When K2PtBr4 (potassium bromoplatinite) (P4/mmm) (+2.4% biaxial strain in the (001) plane, indexed on the ordered cell) is calculated with AM05, the calculated E_LUMO − E_HOMO is 1.452 eV. We ran DFT-LDA on Br substituting for I (site 4 of 4) in BiI (P-1) (1 in 16) and found that its calculated max. energy gap near EF is 0.445 eV and its calculated E_LUMO − E_HOMO is 0.445 eV. When BiI (C2/m) is measured, the band gap is 0.14 eV (ARPES on cleaved). When Hf3CN2 (Immm) is calculated with PET-OMat-S (machine-learned potential), the cell volume per atom is 12 Å3/atom. When O substituting for N (ON) (site 2 of 8) in GeSi2N4 (Pm) (sublattice concentration 1/16) is calculated with revPBE (remark: doubtful: it includes the strain energy of another functional's geometry), the ΔE_sub is 0.0 eV. We ran HSE06@PBE on an atomically thin sheet of Bi3SbTe6 (Pm) (3L) (remark: doubtful) and found that its valence band maximum below the vacuum level is 5.0 eV. We ran PET-MAD-S 1.6 (machine-learned potential) on WZ aluminium arsenide and found that its bulk modulus K is 69 GPa. In the lab, AlAs (zincblende, F-43m) shows a bulk modulus of 77 GPa. We ran HSE03 on a neutral missing Ga atom (VGa) in 2H-gallium monophosphide (36 atoms/cell) and found that its calculated max. energy gap near EF is 1.163 eV, its calculated E_LUMO − E_HOMO is 0.105 eV, its total spin moment ms of the cell is 3 Bohr magnetons and its largest single-site spin moment (m_max) is 0.271 Bohr magnetons. Experiment gives GaP (P63mc) a band gap of 2.19 eV (nanostructure, film, 10 K, photoluminescence excitation). We ran optB86b-vdW on a neutral missing Te atom (VTe) (site 1 of 7) in WMo3SeTe7 (P3m1) (36-atom cell, μi = μi(pure element)) (remark: doubtful: it includes the strain energy of another functional's geometry) and found that its ΔEf is 2.3 eV.